Computed values

r2SCAN meta-GGA run on IrNiLa in No. 187, 193Ir Mössbauer effect finished: Ir Mössbauer isomer shift with respect to iridium metal = 2.42 mm/s
r2SCAN meta-GGA run on Sn₂Y₂Sr in No. 127 finished: net magnetization = 0.00 μB per atom
r2SCAN meta-GGA run on Al₂Au₈Cu₃ in No. 12 finished: distance between nearest copper atoms = 2.45 angstrom, first-neighbor distance r(Au–Al) = 2.51 angstrom, first-neighbor distance r(Cu–Au) = 2.53 angstrom
r2SCAN+SOC run on potassium pentachloronitrosylruthenate(II) (K₂RuONCl₅) in No. 62 finished: SOC-induced valence-band spin splitting = 0.00 meV, coefficient α of the SOC-induced valence-band spin splitting = 0.00 eV Å, spin splitting of the conduction band = 0.00 meV, coefficient α of the linear-in-k spin splitting in the conduction band = 0.00 eV Å
r2SCAN meta-GGA run on Pt₃RhY₂Si₄ in No. 115 finished: mean net atomic charge of Y from Bader analysis = 1.80 e, mean net atomic charge of Rh from Bader analysis = -0.85 e, mean net atomic charge of Pt from Bader analysis = -2.11 e, mean net atomic charge of Si from Bader analysis = 0.89 e
r2SCAN+U run on AuZnCuO₄ in No. 74 finished: Cu 3d orbital occupancy per atom = 9.0, normalized first moment of the occupied Cu 3d projected density of states about the VBM = -4.54 eV, Zn 3d orbital occupancy per atom = 9.9, normalized first moment of the occupied Zn 3d projected density of states about the VBM = -5.12 eV, Au 5d orbital occupancy per atom = 8.7, normalized first moment of the occupied Au 5d projected density of states about the VBM = -3.91 eV
r2SCAN meta-GGA run on Er₅Si₃C in No. 193 finished: average imaginary part of the interband relative permittivity (800–2500 nm) = 22
r2SCAN+rVV10 run on FrK2TaPo4 in I-42m finished: electric field gradient (EFG) Vzz at francium nuclei = -17.4 ×10²¹ V/m², Fr-site field-gradient asymmetry parameter = 0.00, electric field gradient (EFG) Vzz at potassium nuclei = -2.03 ×10²¹ V/m², K-site field-gradient asymmetry parameter = 0.32, K NQCC (absolute value) = 2.96 MHz, position of the highest-frequency peak in the potassium NQR spectrum = 1.51 MHz
r2SCAN+U run on CrMnLiF₆ in No. 163 finished: magnetic polarization J = 0.90 T; vs experiment: CrMnLiF6 (phase not stated): saturation moment per atom 0.456 μB (4.2 K)
r2SCAN meta-GGA run on InRhMg₂ in No. 119 finished: ωp = 5.04 eV, Fermi-surface rms average of vF = 7.20 ×10⁵ m/s, ρ0λ product = 14.2 ×10⁻¹⁶ Ω m², ωp,min = 4.13 eV, maximum plasma frequency = 5.44 eV, resistivity–mean free path product along the best axis = 12.8 ×10⁻¹⁶ Ω m²
r2SCAN meta-GGA run on Al₂NdGe₂ in No. 164 finished: average volume per atom = 21.7 A^3/atom; vs experiment: volume 21.57 Å³/atom (diffraction)
r2SCAN+rVV10 run on C16H16CuN2O10 in P-1 finished: hole effective mass along a direction 22° from [11̄0] = 9.9 m₀
r2SCAN meta-GGA run on Ru₆Mo₂B in No. 225 finished: reflectance at a wavelength of 450 nm = 65 %, reflectance at a wavelength of 550 nm = 67 %, reflectance at a wavelength of 633 nm = 71 %, reflectance at a wavelength of 650 nm = 71 %
HSE06 hybrid DFT run on Rb2LiBP2 in C2/m finished: calculated VBM–CBM gap = 2.39 eV
r2SCAN meta-GGA run on Fe₄EuKP₄ in No. 123 finished: ωp = 1.07 eV, Fermi-surface rms average of vF = 1.02 ×10⁵ m/s, ρ0λ product = 48.5 ×10⁻¹⁶ Ω m², ωp,min = 0.69 eV, maximum plasma frequency = 1.21 eV, resistivity–mean free path product along the best axis = 38.8 ×10⁻¹⁶ Ω m²
r2SCAN meta-GGA run on Nb₂SrS₄ in No. 57 finished: ratio of bulk modulus to shear modulus = 1.86, speed of sound (longitudinal) = 5.64 km/s, vt = 3.15 km/s, average speed of sound = 3.51 km/s, Debye temperature TD = 378 K, minimum lattice thermal conductivity κ_min = 0.87 W/(m K)
r2SCAN meta-GGA run on BiGa₂Au₁₀ in No. 2 finished: total DOS at the Fermi energy calculated with SOC = 0.31 per eV per atom
HSE06 hybrid DFT run on MgCaBr₄ in No. 10 finished: calculated lowest direct bandgap = 5.24 eV, calculated electronic band gap Eg with SOC included = 5.12 eV, calculated minimum vertical band gap in the presence of SOC = 5.12 eV
r2SCAN meta-GGA run on SnMgYb in No. 189 finished: CIELAB lightness L* = 81, a* value = 0.00, CIELAB yellow-blue coordinate b* = -1, chroma C* = 1
r2SCAN meta-GGA run on Co₂CrTi₃ in No. 65 finished: electric field gradient (EFG) Vzz at chromium nuclei = -2.52 ×10²¹ V/m², Cr-site field-gradient asymmetry parameter = 0.27, Cr NQCC (absolute value) = 9.15 MHz, position of the highest-frequency peak in the chromium NQR spectrum = 4.63 MHz, electric field gradient (EFG) Vzz at cobalt nuclei = 1.36 ×10²¹ V/m², Co-site field-gradient asymmetry parameter = 0.02
r2SCAN+rVV10 run on Rb3Mn2S4 in C2/c finished: E_form = -1.25 eV atom⁻¹
r2SCAN meta-GGA run on Sn₃Ir₂RhY₃ in No. 189 finished: CIELAB lightness L* = 74, a* value = -3, CIELAB yellow-blue coordinate b* = 1, chroma C* = 3
r2SCAN shifted to the HSE06 gap run on Rb2NaIrO6 in Fm-3m finished: long-wavelength refractive index = 2.61, ε∞ = 6.83, n at 589 nm = 3.50, photon energy at which the direct absorption coefficient reaches 1 μm⁻¹ = 1.67 eV, calculated absorption edge offset above Eg = 0.33 eV, photon energy at which the direct absorption coefficient reaches 10 μm⁻¹ = 2.28 eV
r2SCAN meta-GGA run on ZnAu₄Ag in No. 12 finished: mean Bader atomic volume of silver = 15.3 Å³, mean Bader atomic volume of gold = 18.6 Å³, mean Bader atomic volume of zinc = 11.9 Å³